Au2CuSn3 (Cmc21), -1% biaxial strain in the (001) plane / DFT-PBE / volume 22.0 Å³ per atom
Ta3NbWMo3 (Cmm2), +1% biaxial strain in the (001) plane / AM05 / volume 16.5 Å³ per atom
Sn6O (P-31m), at 4 GPa / DFT-PBEsol / volume 22.2 Å³ per atom
Pb3Mg2S3Se2 (R3m) / DFT-PBE / volume 24.4 Å³ per atom
Ba3Ti2SnO9 (Cmmm), +0.75% biaxial strain in the (010) plane / DFT-PBEsol / volume 13.2 Å³ per atom
MgZn2Se3 (P3m1) / MACE-MPA-0 (machine-learned potential) / volume 24.9 Å³ per atom
Nb2WMoSe8 (Pmm2), -1% biaxial strain in the (010) plane / r2SCAN+D3(BJ) / volume 20.8 Å³ per atom
Sr2ZrO4 (Pbam), +1% biaxial strain in the (010) plane / DFT-PBE / volume 15.5 Å³ per atom
HfSSe (P3m1), +4.5% uniaxial strain along [0001] / PET-OMat-S+D3(BJ) (machine-learned potential) / volume 23.9 Å³ per atom
GeSi7C8 (P3m1), +2% uniaxial strain along [0001] / rVV10 / volume 11.0 Å³ per atom
Co3ZnF8 (P2/m) / DFT-PBE / volume 12.0 Å³ per atom
Hf2TiNbN4 (P2/m) / PET-MAD-S 1.6 (machine-learned potential) / volume 10.9 Å³ per atom
Pb2HfTiO6 (P4mm) / DFT-PBE / volume 13.9 Å³ per atom
Ba2TiZrO6 (P4/mmm) / rigid-ion Morse (force field) / volume 13.8 Å³ per atom
ZrSi3C2Ge2 (Cmm2), at 5 GPa / GFN1-xTB (tight binding) / volume 16.2 Å³ per atom
tetragonal GeO2 / DFT-PBE / volume 9.8 Å³ per atom [expt.: volume = 9.23 Å³/atom (diffraction)]